Calculated properties

HSE06 predicts that Zn<sub>4</sub>AgHf [P4/mmm] has a DOS within ~0.2 eV of E<sub>F</sub> of 0.283 states/eV per atom.
r2SCAN gives CoPtSr<sub>2</sub>Si<sub>2</sub> [P-4m2] a DOS within ~0.2 eV of E<sub>F</sub> of 0.425 states/eV per atom.
HSE06 gives Al<sub>9</sub>NbTaW [Fmm2] a ΔH<sub>f</sub> of -0.35 eV per atom.
HSE06 predicts that Ba4Zr3PbO12 [Im-3m] (-0.8% uniaxial strain along [111]) has a lowest zone-centre optic mode frequency (negative when imaginary) of 46.64 cm-1.
PBEsol predicts that ZnS [P3m1] (biaxial ε<sub>∥</sub> = +1%, (11-20) plane) has a lowest zone-centre optic mode frequency (negative when imaginary) of 27.28 cm-1, an average high-frequency dielectric constant of 6.093 and an orientationally averaged refractive index in the long-wavelength limit of 2.468. When unstrained ZnS (phase not stated) is measured, the electronic permittivity is 5.2 and the refractive index is 2.37 (mean index).
PET-OMAD-S (machine-learned potential) gives Pb4GeS3Se2 [I4mm] a volume per atom of 25.7 Å³ per atom.
vdW-DF gives AlWMo [Fmm2] a theoretical band-gap energy of 0.00 eV.
r2SCAN gives Al<sub>3</sub>Mo<sub>2</sub> [P4/m] a calculated density of 6.001 g cm⁻³, an average nearest-neighbor distance of 2.580 angstrom, a cell length a of 6.439 angstrom, a lattice constant c of 3.642 angstrom and an average distance from the Mo site to its 12 nearest neighbors of 2.806 angstrom.
PET-MAD-S 1.6 (machine-learned potential) gives Sn<sub>6</sub>PtPdSr<sub>2</sub> [Amm2] a volume per atom of 26.4 Å³ per atom.
HSE06 predicts that Mn<sub>2</sub>MgSe<sub>2</sub>Te [Imm2] (remark: not the ground state) has a net magnetic moment μ of 1.67 μB per atom.
HSE06 gives AgCo<sub>2</sub>Zr<sub>2</sub> [Immm] (biaxial ε<sub>∥</sub> = +1.5%, (001) plane) (remark: doubtful: it relaxed to a cell whose proportions differ from the given one's by over 8%) a theoretical band-gap energy of 0.00 eV.
HSE06 predicts that CuAuSrSi<sub>2</sub> [I-4m2] (ε_[001] = +0.8%, uniaxial) has a lowest zone-centre optic mode frequency (negative when imaginary) of 75.52 cm-1.
r2SCAN+rVV10 gives chalcopyrite ZnGeAs<sub>2</sub> a theoretical band-gap energy of 0.58 eV. As measured, ZnGeAs2 (I-42d) has a band gap of 1.16 eV (chalcopyrite).
r2SCAN gives Ni<sub>4</sub>Fe [Immm] (biaxial ε<sub>∥</sub> = +1.5%, (100) plane) a net magnetic moment μ of 1.17 μB per atom. In the lab, unstrained Fe0.2Ni0.8 (alloy, Fm-3m) shows a saturation moment per atom of 1.06 μB (magnetization below 5 K).
LDA gives ordered CsK<sub>0.5</sub>Rb<sub>0.5</sub>AuP [Pm] (external pressure of 8 GPa) a volume per atom of 24.4 Å³ per atom.
HSE06+BSE predicts that 8H-SiC [P63mc] (+3% uniaxial strain along [0001]) has a RI at 589 nm (incl. excitons) of 2.747. Experimentally, unstrained SiC (4H, P63mc) has a refractive index of 2.7 (298 K).